Calculated properties

Formula  Symmetry  Case  Theory  Cell volume per atom [Å3/atom]  experiment
Ba2ZrTiO6  Fm-3m  started as R3m  rigid-ion Morse (force field)  13.7  -
rhombohedral BiAlO$_{3}$  -  -  CHGNet 0.3.0 (machine-learned potential)  11.4  -
HfTaPd$_{2}$Si$_{4}$  Pm, no. 6  (100) biaxial strain, ε = +2%  DFT (PBE)  16.4  -
reidite (ZrSiO$_{4}$)  -  -  PET-MAD-S 1.6+D3(BJ) (machine-learned potential)  9.8  volume = 10.09 Å³/atom (diffraction)